Simulation summary

[r²SCAN] NbGa (Pnma): cell volume per atom = 17 Å³/atom
[PBEsol] Ba5Mg6 (P-6m2) (remark: without LO-TO splitting): highest phonon wavenumber at q = 0 (without LO–TO splitting) = 248 cm⁻¹
[TPSS] Ca₂Au₄GaGe₃ (P4̄m2), -0.5% uniaxial strain along [001]: density of states within about 0.2 eV of the Fermi energy = 0.415 states/eV per atom
[PBEsol] LaAgF₄ (P4/mmm) (remark: without LO-TO splitting): highest phonon wavenumber at q = 0 (without LO–TO splitting) = 373 cm⁻¹
[DD-r2SCANH] dilead molybdate (I4mm): calculated band gap = 4.1 eV; vs measured: Pb2MoO5 (C2/m): band gap = 4.25 eV (single crystal, optical absorption edge)
[CHGNet 0.3.0+D3(BJ) (machine-learned potential)] Sr₂NiPtO₆ (P3̄m1): cell volume per atom = 13 Å³/atom
[LDA] CuSnZn2O4 (Imm2), at 4 GPa: cell volume per atom = 12 Å³/atom
[PBEsol] Ni₄CoCu₃O₈ (R3̄m), on the lattice of Pd4CoCu3O8 (remark: doubtful): total magnetic moment per atom = 0.2 μB per atom
[r2SCAN+D3(BJ)] TaPtSe3Te (Cm), -1% biaxial strain in the (100) plane: d_max from Ta to its first coordination shell = 3.043 angstrom, ε_zz (z normal to the (100) plane) = 1.010 %
[BEEF-vdW] TaMo₃S₇Se (Cm): density of states within about 0.4 eV of the Fermi energy = 0.284 states/eV per atom
[HSE06] BaMgAg₂V₂O₈ (P3̄), +1.6% uniaxial strain along [0001], other dimensions held: calculated min. direct gap = 4.655 eV
[r²SCAN] Fe5Ru4Si3 (Imm2), on the lattice of Fe5Co4Si3: average nearest-neighbor distance ⟨d_NN⟩ = 2.379 angstrom, mean bond length between the Ru site and its 8 nearest neighbours = 2.422 angstrom
[PBEsol+DMFT] diiron boride (I4/mcm), at 3 GPa: calculated band gap = 0.0 eV; vs measured: Fe2B (I4/mcm) at ambient pressure: band gap = 0 eV (a metal, no gap)
[r²SCAN] Ag4Au5Cu (P2/m): calculated band gap = 0.0 eV
[PBEsol] RuYF6 (R-3m), on the lattice of RuAuF6: density of states within about 0.2 eV of the Fermi energy = 0.887 states/eV per atom, spin polarisation of the electronic states near the Fermi level = -99.88 %, max. atomic spin moment m_s = 0.698 Bohr magnetons
[PET-OMat-S (machine-learned potential)] Pt₂Cu₂Ga (R3̄m) (remark: without LO-TO splitting): highest phonon wavenumber at q = 0 (without LO–TO splitting) = 227 cm⁻¹
[HSE06] CdGa₄Sb₄Se (R3m), +1.6% biaxial strain in the (0001) plane: lattice constant a = 4.406 angstrom, lattice parameter c = 52.85 angstrom, D_calc = 5.366 g/cm³, average nearest-neighbor distance ⟨d_NN⟩ = 2.633 angstrom, shortest Ga–X distance (X in the first shell) = 2.450 angstrom, d_max from Ga to its first coordination shell = 2.682 angstrom
[r2SCAN+D3(BJ)] 4Hc-TaSe2 (P63mc), +2.25% shear strain between [11-20] and [0001]: average nearest-neighbor distance ⟨d_NN⟩ = 2.591 angstrom, shortest Se–X distance (X in the first shell) = 2.589 angstrom, d_max from Se to its first coordination shell = 2.598 angstrom
[r²SCAN] dhcp aluminum, +1.5% biaxial strain in the (0001) plane (remark: without LO-TO splitting): highest phonon wavenumber at q = 0 (without LO–TO splitting) = 346 cm⁻¹
[GAM] Ni₇Pd₂ (P3̄1m): total magnetic moment per atom = 0.6 μB per atom
[PBEsol] V₃MnIr₄ (Cmmm): cell volume per atom = 13 Å³/atom
[HSE06] GaAlAsSb (Pmc2₁): calculated band gap = 0.9 eV
[r²SCAN] HfMo₂Si₃C₆ (P3m1): D_calc = 6.074 g/cm³, average nearest-neighbor distance ⟨d_NN⟩ = 1.945 angstrom, lattice constant a = 3.188 angstrom, lattice parameter c = 16.36 angstrom, mean bond length between the Hf site and its 4 nearest neighbours = 2.112 angstrom
[DD-r2SCANH] BeHgZn₃Te₅ (Imm2): calculated min. direct gap = 1.950 eV
[HSE06+BSE] ZrGeO4 (I41/a), +2.25% shear strain between [100] and [001]: E_b^exc of the direct-exciton ground state = 0.493 eV, E_X (lowest bright state) = 5.453 eV, n at 589 nm including e–h interaction = 2.187
[LAK] Sn₇Si₂C₃ (P3m1): density of states within about 0.4 eV of the Fermi energy = 0.349 states/eV per atom
[LDA] NbWS2Se2 (P-3m1): density of states within about 0.4 eV of the Fermi energy = 0.388 states/eV per atom
[r²SCAN] VFeAs₂ (Pmc2₁): calculated band gap = 0.0 eV
[PBEsol] Ca₂ScIn₉ (I4/mmm): density of states within about 0.4 eV of the Fermi energy = 0.482 states/eV per atom
[r2SCAN+rVV10] NbAlCo (P6₃/mmc): ΔE_f = -0.3 eV/atom
[HSE06] YPo (P6₃/mmc) (remark: doubtful): ⟨v_F⟩ = 5.659 10⁵ m/s
[rev-vdW-DF2] Hf3SnSe7Te (P3m1), +2.4% biaxial strain in the (0001) plane, other dimensions held (remark: doubtful: the average over energy may be far from the value at the Fermi level itself, and can even change the other way): density of states within about 0.4 eV of the Fermi energy = 0.191 states/eV per atom